Formula  Symmetry  System  Method  Remark  Result  expt.
strontium hexafluorotitanate  R$\bar{3}$m, no. 166  -  GLLB-SC  -  computed direct gap E$_g$,dir 7.551 eV  -
CdZn$_2$In$_2$O$_6$  R3m, no. 160  (11$\bar{2}$0) plane strained biaxially by +1.5%  DSH  -  computed direct gap E$_g$,dir 2.853 eV  -
Ba$_2$SrMoO$_6$  Fm$\bar{3}$m, no. 225  -  DD-r2SCANH  -  computed direct gap E$_g$,dir 4.275 eV  -
CaIn2TiO6  R3  -  r2SCAN+D3(BJ)-ATM  -  computed direct gap E$_g$,dir 3.417 eV  -
GeSiN2O  Cc  on the lattice of TiSiN2O  LDA  -  computed direct gap E$_g$,dir 3.076 eV  -
ordered Mg$_{0.5}$Zn$_{0.5}$BeS$_2$  P$\bar{4}$2m, no. 111  (001) plane strained biaxially by +1%  GW (G₀W₀@HSE06)  -  computed direct gap E$_g$,dir 4.970 eV  -
SrGaAlS4  P4/nbm  constrained to the SrGaAlSe4 lattice  MS-PBEl  -  computed direct gap E$_g$,dir 2.939 eV  -
ordered Ga$_{0.4}$Al$_{0.6}$As  R3m, no. 160  -  r2SCAN0  -  computed direct gap E$_g$,dir 2.884 eV  -
RbSbCl$_3$F  P1, no. 1  -  HSE06  -  computed direct gap E$_g$,dir 4.715 eV; Hill shear modulus 2.97 GPa; Young's modulus (Voigt–Reuss–Hill average) 7.98 GPa; Poisson's ratio (Voigt–Reuss–Hill average) 0.342; longitudinal wave velocity of the polycrystalline aggregate 2.114 km s⁻¹; polycrystalline transverse sound velocity 1.035 km s⁻¹  -
ordered Mg$_{0.4}$Cd$_{0.6}$S$_{0.4}$Se$_{0.6}$  R3m, no. 160  -  BEEF-vdW  -  computed direct gap E$_g$,dir 1.061 eV  -
tungstenite (tungsten disulfide)  P6$_3$/mmc, no. 194  (0001) plane strained biaxially by -0.75%  vdW-DF3-opt2  -  computed direct gap E$_g$,dir 1.907 eV  unstrained WS2 (P63/mmc): smallest direct gap = 1.97 eV (spectroscopic ellipsometry)
KHI$_2$  I4/mcm, no. 140  (001) plane strained biaxially by +3%  PBEsol+D3(BJ)  -  computed direct gap E$_g$,dir 3.924 eV  -
sinoite (disilicon dinitride oxide)  -  uniaxially strained by -1.5% along [001], zero transverse strain  HSE06  -  computed direct gap E$_g$,dir 6.699 eV  -
MgCu$_2$SiSe$_4$  I$\bar{4}$2m, no. 121  -  HSE06  -  computed direct gap E$_g$,dir 2.017 eV; m$_h$* (harmonic average over directions) 0.439 m_0  -
CsNa2RhCl6  R-3  at 4 GPa  LMBJ  -  computed direct gap E$_g$,dir 3.184 eV  -
Sc4S3O3  C2  on the lattice of Ti4S3O3  r²SCAN  -  computed direct gap E$_g$,dir 2.490 eV  -
Mg3ZnO4  Cmmm  -2% biaxial strain in the (001) plane  SCAN+rVV10  -  computed direct gap E$_g$,dir 4.417 eV  -
orthorhombic Cu2GeSe3  Imm2  +1% biaxial strain in the (010) plane  HSE12s  doubtful  computed direct gap E$_g$,dir 0.290 eV  unstrained Cu2GeSe3 (Imm2): band gap = 0.78 eV (direct)
CaSnSb$_2$O$_8$  Cmmm, no. 65  -  revTPSS  -  computed direct gap E$_g$,dir 1.105 eV  -
Cu$_2$HgTiSSe$_3$  Cm, no. 8  sheared by +3% between the [001] and [010] axes  HISS+SOC  -  computed direct gap E$_g$,dir 1.717 eV; total energy per atom referenced to zero strain 1.315 meV atom⁻¹; τ$_{shear}$ 0.618 GPa  -
TeSe$_2$  C2, no. 5  (010) plane strained biaxially by -2.25%  HSE06+D3(BJ)  -  computed direct gap E$_g$,dir 1.395 eV  -
LuBr$_2$I  Cmcm, no. 63  -  PBEsol  -  computed direct gap E$_g$,dir 2.485 eV  -
ordered In$_{0.5}$Al$_{0.5}$P$_{0.5}$Sb$_{0.5}$  Pmm2, no. 25  at a pressure of 1 GPa  B3PW91  -  computed direct gap E$_g$,dir 1.297 eV  -
La$_2$PdZnO$_6$  R$\bar{3}$, no. 148  -  LDA (VWN)  -  computed direct gap E$_g$,dir 1.454 eV  -
TlAt  Fm-3m  -  SOGGA  -  computed direct gap E$_g$,dir 1.184 eV  -
beta-silicon carbide  -  -  DD-PBE0  -  computed direct gap E$_g$,dir 5.719 eV  smallest direct gap = 6.0 eV (3C, 298 K)
BaCa$_2$S$_3$  Immm, no. 71  -  DD-RSH-CAM  -  computed direct gap E$_g$,dir 3.611 eV  -
K$_2$PdF$_3$Cl  Amm2, no. 38  -  HSE06  -  computed direct gap E$_g$,dir 3.562 eV; m$_h$* (harmonic average over directions) 1.839 m_0  -
yttrium oxyselenide  P$\bar{3}$m1, no. 164  under biaxial strain of +3.6% in the (0001) plane, other dimensions fixed  LDA  -  computed direct gap E$_g$,dir 2.315 eV  -
LuAP  R$\bar{3}$c, no. 167  in the unit cell of LaAlO$_3$  WC  -  computed direct gap E$_g$,dir 4.330 eV  -
ZnPbHg$_2$SeTe$_3$  Pmm2, no. 25  in the unit cell of ZnCdHg$_2$SeTe$_3$  r²SCAN  -  computed direct gap E$_g$,dir 0.959 eV  -
ordered In$_{0.5}$Al$_{0.5}$Sb  R3m, no. 160  -  HSE06  -  computed direct gap E$_g$,dir 1.023 eV  -